Within OFR2, TaSi2 (Cmcm, orthorhombic) is found to have a V/N of 15 Å^3/atom. Experimentally, TaSi2 (P6422) has a volume of 14.47 Å³/atom (diffraction).
FeMn3Ni3 (R3m, rhombohedral) (using the FePt3Ni3 cell parameters) was studied in PBEsol, where its mean NN distance equals 2.573 Å and its average distance from the Mn site to its 12 nearest neighbors equals 2.633 Å.
Cd2SnGeS6 (R3, rhombohedral) was studied in HSE06+D3(BJ), where its calculated electronic band gap equals 1.2 eV.
InGa2TiP4 (P-42m) was studied in HLE17, where its largest atomic spin magnetic moment equals 0.986 μB.
C12H12N2Te2 (P-1) (+2.4% uniaxial strain along [001], other dimensions held) was studied in r2SCAN+rVV10+SOC, where its calculated smallest valence-to-conduction band gap at the same k-point equals 1.558 eV.
Within r2SCAN, AuCd4 (I4/mmm, tetragonal) is found to have a V/N of 21 Å^3/atom.
Within HSE06+D3, HfTiSnS6 (R-3, rhombohedral) (R-3 ordered phase, 0% dissimilar pairs) is found to have a calculated electronic band gap of 1.1 eV.
Within PBEsol, Sr3In3Ge2NbO14 (P321, trigonal) is found to have a harmonic average of the effective mass of holes over crystal directions of 3.981 mₑ.
Mg4Au3In (R-3m, rhombohedral) was studied in HSE06, where its electronic density of states near the Fermi level (within about 0.2 eV) equals 0.231 states/eV per atom.
SrCu2O2 (I41/amd) (+1% biaxial strain in the (100) plane) was studied in HSE06, where its calculated electronic band gap equals 3.2 eV. Experimentally, unstrained SrCu2O2 (tetragonal, I41/amd) has an optical gap of 3.3 eV (direct, approximate).
Within HSE06+D3, orthorhombic SiS2 (Ibam, orthorhombic) (+2% uniaxial strain parallel to [001]) is found to have a unit cell dimension a of 5.579 Å, a b of 10.12 Å, a c of 5.645 Å, a ρ of 1.923 g cm⁻³, a mean NN distance of 2.134 Å and a shortest S–X distance (X in the first shell) of 2.134 Å. Experiment gives SiS2 (Ibam) a = 5.564 Å (structure determination, on the paper's own axes). Experiment gives unstrained SiS2 (Ibam) a density of 2020 kg/m³ (298 K).
Ti7Ru (I4/mmm, tetragonal) was studied in MACE-MPA-0 (machine-learned potential), where its V/N equals 16 Å^3/atom.
Within PBEsol+D3(BJ), AgCd2GaS4 (Pmn2_1, orthorhombic) ((001) in-plane biaxial strain of -4.5%) is found to have a CBM effective mass of 0.13 mₑ.
Hg4SnSe2Te3 (R3m, rhombohedral) was studied in PET-OMAD-S (machine-learned potential) (remark: without LO-TO splitting), where its top zone-centre optical mode equals 140 1/cm.
Mg2Zn5O7 (Imm2) (Imm2 order with 29% unlike pairs) was studied in SOGGA, where its harmonic average of the effective mass of holes over crystal directions equals 0.626 mₑ.
C2H7NS (Cc, monoclinic) was studied in HSE06+D3, where its CBM effective mass equals 1.20 mₑ.
Within HSE06, Pb2MgSnSe2S2 (Pm, monoclinic) (using the Pb2CdSnSe2S2 cell parameters) is found to have a calculated smallest valence-to-conduction band gap at the same k-point of 0.157 eV.
Mg2SnO4 (Cmc2_1, orthorhombic) was studied in PBEsol (remark: doubtful), where its harmonic average of the effective mass of holes over crystal directions equals 1.740 mₑ.
Within PBEsol, IrNi3Ge2 (P3m1) is found to have an electronic density of states near the Fermi level (within about 0.4 eV) of 0.605 states/eV per atom.
C3I3N3 (R-3c, rhombohedral) (under an applied pressure of 3 GPa) was studied in r2SCAN+D3(BJ) (remark: doubtful), where its harmonic average of the effective mass of holes over crystal directions equals 1.962 mₑ.
MgAl2SnO6 (P-3m1, trigonal) (under an applied pressure of 4.5 GPa) was studied in r2SCAN+D3(BJ), where its energy at which optical absorption first reaches 10 per micrometre equals 5.572 eV, its reflectivity R(λ = 589 nm) equals 9.032 %, its refractive index at a wavelength of 589 nm equals 1.851, its 589 nm extinction coefficient equals 0.105, its refractive index at a wavelength of 193 nm equals 2.000 and its 193 nm extinction coefficient equals 0.306.
Within PET-OMat-S (machine-learned potential), RuIrNi2Al4 (Pmm2) (+2.25% biaxial strain in the (001) plane) is found to have a strain-induced change in total energy of 13.02 meV/atom and a direction-averaged in-plane stress σ_ip (positive for tension) of 6.816 GPa.
Within r2SCAN+SOC, WAl2 (P6_422, hexagonal) is found to have an electronic density of states near the Fermi level (within about 0.2 eV) of 0.628 states/eV per atom.
Within vdW-DF3-opt2, NbIr (P4/mmm, tetragonal) ((100) in-plane biaxial strain of -0.8%) is found to have a V/N of 16 Å^3/atom. When unstrained NbIr (P4/mmm) is measured, the volume is 15.65 Å³/atom (diffraction).
Ti2Ta2CoAl7 (Imm2, orthorhombic) was studied in PBEsol, where its electronic density of states near the Fermi level (within about 0.4 eV) equals 0.592 states/eV per atom, its spin polarization near the Fermi level equals -2.09 % and its largest atomic spin magnetic moment equals 0.463 μB.
Ga2B3NSb4 (R3m, rhombohedral) was studied in MACE-MPA-0 (machine-learned potential) (remark: without LO-TO splitting), where its top zone-centre optical mode equals 991 1/cm.
CaGe2S3 (P-3m1, trigonal) was studied in PBEsol, where its lowest q = 0 optical phonon frequency ν_opt (minus sign if imaginary) equals 19.41 1/cm.
CrTa2NbN4 (R3m) was studied in MACE-MPA-0 (machine-learned potential), where its V/N equals 10 Å^3/atom.
InAl3NAs3 (P3m1, trigonal) was studied in HSE06 (remark: doubtful: it includes the strain energy of another functional's geometry), where its heat of formation equals -0.3 eV per atom.
Within rVV10, SnReS4 (P3m1, trigonal) is found to have a heat of formation of -0.3 eV per atom.
PN2Br5 (P1, triclinic) was studied in r2SCAN+D3(BJ) (remark: doubtful), where its CBM effective mass equals 1.45 mₑ.
RbScHf2O6 (P4/mmm, tetragonal) (using the RbAlHf2O6 cell parameters) was studied in PBEsol (remark: without LO-TO splitting), where its top zone-centre optical mode equals 758 1/cm.